Calculated properties

r2SCAN gives V$_{3}$Cr$_{5}$ (P4/mmm) (remark: without LO-TO splitting) a highest Γ-point phonon frequency of 356 cm-1.

PBEsol gives W$_{3}$In (Pm$\bar{3}$n) (remark: without LO-TO splitting) a highest Γ-point phonon frequency of 221 cm-1.

PBEsol gives Rh$_{4}$Sn$_{3}$Pb$_{5}$ (P$\bar{4}$3m) (under uniaxial strain of +1.2% in the [110] direction) (remark: without LO-TO splitting) a highest Γ-point phonon frequency of 158 cm-1.

GFN1-xTB (tight binding) gives RePd$_{8}$ (I4/mmm) (remark: without LO-TO splitting) a highest Γ-point phonon frequency of 172 cm-1.

PET-OMat-S (machine-learned potential) gives BaMgS2 (Cmcm) (remark: without LO-TO splitting) a highest Γ-point phonon frequency of 392 cm-1.

HSE06 gives Sc$_{2}$HfIr$_{2}$ (P$\bar{3}$m1) (under uniaxial strain of +2.25% in the [11$\bar{2}$0] direction, other dimensions fixed) (remark: without LO-TO splitting) a highest Γ-point phonon frequency of 254 cm-1.

r2SCAN gives NaMg4Sb3 (P4/mmm) (at 2 GPa) (remark: without LO-TO splitting) a highest Γ-point phonon frequency of 290 cm-1.

PET-OMat-S (machine-learned potential) gives Au2In (Fd-3m) (remark: without LO-TO splitting) a highest Γ-point phonon frequency of 194 cm-1.

r2SCAN+D4 gives CuZn$_{2}$AlS$_{4}$ (I$\bar{4}$) (remark: without LO-TO splitting) a highest Γ-point phonon frequency of 449 cm-1.

PET-OMAD-S (machine-learned potential) gives KAgSe (P4/nmm) (shear strain of +3.6% between the [001] and [110] directions) (remark: without LO-TO splitting) a highest Γ-point phonon frequency of 148 cm-1.

PET-OMat-S (machine-learned potential) predicts that LiScNiSi (F-43m) (remark: without LO-TO splitting) has a highest Γ-point phonon frequency of 451 cm-1.

r2SCAN gives Pd$_{2}$Cu$_{2}$Zn (I4/mmm) (same cell size and shape as Pd$_{2}$Au$_{2}$Zn) (remark: without LO-TO splitting) a highest Γ-point phonon frequency of 141 cm-1.

Stillinger-Weber (force field) predicts that CdHgZn2Se4 (P3m1) (at 6 GPa) (remark: without LO-TO splitting) has a highest Γ-point phonon frequency of 348 cm-1.

GFN1-xTB (tight binding) gives BN (boron nitride) (P$\bar{6}$m2) (under uniaxial strain of -4.5% in the [1$\bar{1}$00] direction) (remark: without LO-TO splitting) a highest Γ-point phonon frequency of 1379 cm-1. As measured, unstrained BN (hexagonal, P63/mmc) has a highest zone-centre phonon of 1370 cm⁻¹ (Lorentz oscillator parameters from literature infrared data).

r2SCAN predicts that InGa3SbAs3 (Pm) (remark: without LO-TO splitting) has a highest Γ-point phonon frequency of 256 cm-1.

PBEsol predicts that CsInBr$_{2}$ (R$\bar{3}$m) (remark: without LO-TO splitting) has a highest Γ-point phonon frequency of 89 cm-1.

rev-vdW-DF2 gives cubic antiperovskite Ca$_{3}$SnO (remark: without LO-TO splitting) a highest Γ-point phonon frequency of 322 cm-1.

LDA predicts that SnGe4Si (Imm2) (at 4.5 GPa) (remark: without LO-TO splitting) has a highest Γ-point phonon frequency of 403 cm-1.

LDA predicts that cinnabar-type mercuric selenide (+1.5% isotropic strain within the (11$\bar{2}$0) plane) (remark: without LO-TO splitting) has a highest Γ-point phonon frequency of 209 cm-1. In experiments on unstrained HgSe (F-43m), the highest zone-centre phonon is 133 cm⁻¹ (90 K, Raman scattering).

r2SCAN predicts that NaCaLaH$_{6}$ (P3) (remark: without LO-TO splitting) has a highest Γ-point phonon frequency of 1150 cm-1.

r2SCAN+rVV10 predicts that TiHfSSe$_{3}$ (P3m1) (remark: without LO-TO splitting) has a highest Γ-point phonon frequency of 323 cm-1.

MACE-MPA-0 (machine-learned potential) gives Al$_{2}$CTe (P$\bar{4}$m2) (remark: doubtful: it relaxed to a cell whose proportions differ from the given one's by over 8%; without LO-TO splitting) a highest Γ-point phonon frequency of 650 cm-1.

r2SCAN predicts that Hf$_{2}$Ru (P4/mmm) (same cell size and shape as Ta$_{2}$Ru) (remark: without LO-TO splitting) has a highest Γ-point phonon frequency of 243 cm-1.

PBEsol predicts that SrAg2GaIn (Imm2) (remark: without LO-TO splitting) has a highest Γ-point phonon frequency of 194 cm-1.

Stillinger-Weber (force field) gives Cd2Zn3S2Se3 (R3m) (+2% biaxial strain in the (11-20) plane, other dimensions held) (remark: without LO-TO splitting) a highest Γ-point phonon frequency of 413 cm-1.

PBEsol predicts that GaAlN$_{2}$ (I$\bar{4}$2d) (-2.25% isotropic strain within the (001) plane) (remark: without LO-TO splitting) has a highest Γ-point phonon frequency of 735 cm-1.

MACE-MPA-0 (machine-learned potential) gives AuAsTe4 (C2/m) (+1.5% uniaxial strain along [100]) (remark: without LO-TO splitting) a highest Γ-point phonon frequency of 140 cm-1.

PBEsol gives tetragonal Cs2ThBr5I (No. 107) (remark: without LO-TO splitting) a highest Γ-point phonon frequency of 189 cm-1.

PET-MAD-S 1.6 (machine-learned potential) predicts that IrIn$_{6}$ (P4/mmm) (remark: without LO-TO splitting) has a highest Γ-point phonon frequency of 164 cm-1.

r2SCAN+D3(BJ) gives Ca$_{3}$MgO$_{4}$ (Cmmm) (remark: without LO-TO splitting) a highest Γ-point phonon frequency of 545 cm-1.

MACE-MPA-0 (machine-learned potential) predicts that Ti$_{2}$V$_{2}$Ru (R$\bar{3}$m) (remark: without LO-TO splitting) has a highest Γ-point phonon frequency of 255 cm-1.

PET-OMAD-S (machine-learned potential) gives Zr$_{3}$InN (Pmmm) (remark: without LO-TO splitting) a highest Γ-point phonon frequency of 572 cm-1.